DFT results

rhombohedral Sr2Zr7O16 (strontium zirconium oxide) (space group R-3, #148) (pH: 7) was studied in a Pourbaix diagram (r²SCAN, with tabulated energies of ions and oxides), where its energy above the Pourbaix hull at pH = 7 and E = 1.23 V equals 0.09 eV per atom, its atomic fraction lost to dissolution or gas evolution at pH 7 and 1.23 V (excluding O and H) equals 22 % and its volume ratio of oxygen-containing solid products to the parent phase at pH 7 and 1.23 V equals 0.8.